Simulation summary

* ordered ZnSe0.5S0.5 [P-4m2], 1 + 1 superlattice: GGA-PBEsol (remark: doubtful) average lattice thermal conductivity at 300 K 18.51 W m⁻¹ K⁻¹
* scheelite O4SrW [I4_1/a]: r²SCAN average lattice thermal conductivity at 300 K 3.078 W m⁻¹ K⁻¹, basal-plane (⊥ c) lattice thermal conductivity at T = 300 K 3.186 W m⁻¹ K⁻¹, c-axis κ_lat at 300 K 2.863 W m⁻¹ K⁻¹, direction-averaged lattice contribution to the thermal conductivity at 300 K with every element isotopically pure 3.091 W m⁻¹ K⁻¹; vs lab value: thermal conductivity = 3 W/(m K) (single crystal, 298 K), thermal conductivity = 3.133 W/(m K) (in the basal plane, 303.15 K, laser flash diffusivity with DSC specific heat), thermal conductivity = 2.948 W/(m K) (scheelite, along c)
* Al5P4Sb [I-4], -4.5% biaxial strain in the (001) plane: PET-OMAD-S (machine-learned potential) average lattice thermal conductivity at 300 K 21.13 W m⁻¹ K⁻¹, basal-plane (⊥ c) lattice thermal conductivity at T = 300 K 21.06 W m⁻¹ K⁻¹, c-axis κ_lat at 300 K 21.28 W m⁻¹ K⁻¹, direction-averaged lattice contribution to the thermal conductivity at 300 K with every element isotopically pure 21.35 W m⁻¹ K⁻¹
* AlN [F-43m]: PET-MAD-S 1.6 (machine-learned potential) average lattice thermal conductivity at 300 K 293.8 W m⁻¹ K⁻¹, direction-averaged lattice contribution to the thermal conductivity at 300 K with every element isotopically pure 294.3 W m⁻¹ K⁻¹; vs lab value: AlN (2H, P63mc): thermal conductivity = 2.85 W/(cm K)
* Mg5O6Zn [P-3m1], at 20 GPa: r²SCAN average lattice thermal conductivity at 300 K 33.17 W m⁻¹ K⁻¹, basal-plane (⊥ c) lattice thermal conductivity at T = 300 K 39.36 W m⁻¹ K⁻¹, c-axis κ_lat at 300 K 20.78 W m⁻¹ K⁻¹, direction-averaged lattice contribution to the thermal conductivity at 300 K with every element isotopically pure 37.01 W m⁻¹ K⁻¹
* ordered Al0.5Ga0.5N [P3m1], 3 + 3 superlattice: GGA-PBEsol average lattice thermal conductivity at 300 K 124.4 W m⁻¹ K⁻¹, basal-plane (⊥ c) lattice thermal conductivity at T = 300 K 155.6 W m⁻¹ K⁻¹, c-axis κ_lat at 300 K 61.87 W m⁻¹ K⁻¹, direction-averaged lattice contribution to the thermal conductivity at 300 K with every element isotopically pure 134.5 W m⁻¹ K⁻¹
* YVO4 [I41/amd]: GGA-PBEsol average lattice thermal conductivity at 300 K 8.571 W m⁻¹ K⁻¹, basal-plane (⊥ c) lattice thermal conductivity at T = 300 K 7.544 W m⁻¹ K⁻¹, c-axis κ_lat at 300 K 10.62 W m⁻¹ K⁻¹, direction-averaged lattice contribution to the thermal conductivity at 300 K with every element isotopically pure 8.579 W m⁻¹ K⁻¹; vs lab value: thermal conductivity = 8.9 W/(m K) (in the basal plane, 295 K, quasi-one-dimensional flash method), thermal conductivity = 9.5 W/(m K) (single crystal, along c, undoped, approximate literature average)
* As2Cd [I4_122]: GGA-PBEsol average lattice thermal conductivity at 300 K 3.023 W m⁻¹ K⁻¹, basal-plane (⊥ c) lattice thermal conductivity at T = 300 K 2.239 W m⁻¹ K⁻¹, c-axis κ_lat at 300 K 4.591 W m⁻¹ K⁻¹, direction-averaged lattice contribution to the thermal conductivity at 300 K with every element isotopically pure 3.040 W m⁻¹ K⁻¹
* ordered Hf0.5Zr0.5O2 [Pmmn], 2 + 2 superlattice: GGA-PBEsol average lattice thermal conductivity at 300 K 3.542 W m⁻¹ K⁻¹, direction-averaged lattice contribution to the thermal conductivity at 300 K with every element isotopically pure 3.547 W m⁻¹ K⁻¹
* ordered Mg0.25Cd0.75Se [P3m1]: PET-OMat-S (machine-learned potential) average lattice thermal conductivity at 300 K 5.675 W m⁻¹ K⁻¹, basal-plane (⊥ c) lattice thermal conductivity at T = 300 K 6.096 W m⁻¹ K⁻¹, c-axis κ_lat at 300 K 4.831 W m⁻¹ K⁻¹, direction-averaged lattice contribution to the thermal conductivity at 300 K with every element isotopically pure 5.811 W m⁻¹ K⁻¹
* BeO [F-43m], at 2 GPa: GGA-PBEsol average lattice thermal conductivity at 300 K 432.8 W m⁻¹ K⁻¹, direction-averaged lattice contribution to the thermal conductivity at 300 K with every element isotopically pure 443.3 W m⁻¹ K⁻¹; vs lab value: BeO (P63mc) at ambient pressure: thermal conductivity = 210 W/(m K) (300 K)
* BeS2Zn [P-4m2]: PET-OMat-S+D3(BJ) (machine-learned potential) average lattice thermal conductivity at 300 K 29.73 W m⁻¹ K⁻¹, basal-plane (⊥ c) lattice thermal conductivity at T = 300 K 34.15 W m⁻¹ K⁻¹, c-axis κ_lat at 300 K 20.89 W m⁻¹ K⁻¹, direction-averaged lattice contribution to the thermal conductivity at 300 K with every element isotopically pure 33.03 W m⁻¹ K⁻¹
* wurtzite AlAs, -1.2% uniaxial strain along [0001]: PET-MAD-S 1.6 (machine-learned potential) average lattice thermal conductivity at 300 K 89.48 W m⁻¹ K⁻¹, basal-plane (⊥ c) lattice thermal conductivity at T = 300 K 89.27 W m⁻¹ K⁻¹, c-axis κ_lat at 300 K 89.91 W m⁻¹ K⁻¹, direction-averaged lattice contribution to the thermal conductivity at 300 K with every element isotopically pure 89.48 W m⁻¹ K⁻¹; vs lab value: unstrained AlAs (F-43m): thermal conductivity = 98 W/(m K) (300 K); unstrained AlAs (zincblende, F-43m): thermal conductivity = 91 W/(m K) (298 K), thermal conductivity = 0.91 W/(cm K) (300 K)
* gamma-InSe: PET-MAD-S 1.6+D3(BJ) (machine-learned potential) average lattice thermal conductivity at 300 K 8.894 W m⁻¹ K⁻¹, basal-plane (⊥ c) lattice thermal conductivity at T = 300 K 12.45 W m⁻¹ K⁻¹, c-axis κ_lat at 300 K 1.792 W m⁻¹ K⁻¹, direction-averaged lattice contribution to the thermal conductivity at 300 K with every element isotopically pure 9.084 W m⁻¹ K⁻¹; vs lab value: thermal conductivity = 0.76 W/(m K) (along c, 295 K, time-domain thermoreflectance), thermal conductivity = 8.5 W/(m K) (in the basal plane, 295 K, beam-offset time-domain thermoreflectance), thermal conductivity = 0.76 W/(m K) (γ, along c)
* Cu2GeS3 [Imm2]: PET-MAD-S 1.6 (machine-learned potential) average lattice thermal conductivity at 300 K 6.026 W m⁻¹ K⁻¹, direction-averaged lattice contribution to the thermal conductivity at 300 K with every element isotopically pure 6.078 W m⁻¹ K⁻¹; vs lab value: Cu2GeS3 (phase not stated): thermal conductivity = 1.2 W/(m K) (300 K, with excess Ge)
* F6GeLi2 [P-31m]: r²SCAN (remark: doubtful: two programs disagree under PBEsol) average lattice thermal conductivity at 300 K 4.346 W m⁻¹ K⁻¹, basal-plane (⊥ c) lattice thermal conductivity at T = 300 K 3.826 W m⁻¹ K⁻¹, direction-averaged lattice contribution to the thermal conductivity at 300 K with every element isotopically pure 4.373 W m⁻¹ K⁻¹